At the LDA level, La2Ag2Ti3O10 (I4/mmm) (at 7.5 GPa) shows a volume strain ε_V of -4.271 %.

According to PET-OMAD-S (machine-learned potential), As4In8NSb3 (P3m1) has an atomic volume of 29 Å³ per atom.

At the PBE level, In6AlSb7 (Cm) shows a crystal density of 5.238 g/cm^3, a nearest-neighbor distance averaged over all atoms of 2.821 Å, an a-axis length of 20.24 Å, a lattice constant b of 4.653 Å, a cell length c of 11.38 Å and a cell angle beta (conventional cell) of 112.0 °.

According to PBEsol, AlInN7Sc5 (Cm) (under biaxial strain of -2.4% in the (001) plane, other dimensions fixed) has an average electron effective mass of 0.42 m₀.

At the PBE level, Al5PtW2 (P4/mmm) (in the W2NiAl5 lattice) shows a density of states within about 0.2 eV of the Fermi energy of 0.476 states/eV per atom.

At the r2SCAN level, MgCd3Cu2O6 (P3m1) (+1.6% biaxial strain in the (0001) plane) shows an atomic volume of 14 Å³ per atom.

At the HSE06@PBE level, Li2ClF (P4/mmm) (+3% uniaxial strain along [100], other dimensions held) shows a theoretical energy gap of 7.8 eV.

In experiments on GeMgO3 (R-3), the bulk modulus is 180 GPa (single crystal, high-pressure single-crystal X-ray diffraction). At the SevenNet-0 (machine-learned potential) level, ilmenite-type GeMgO3 (R-3) shows a bulk modulus of 169 GPa.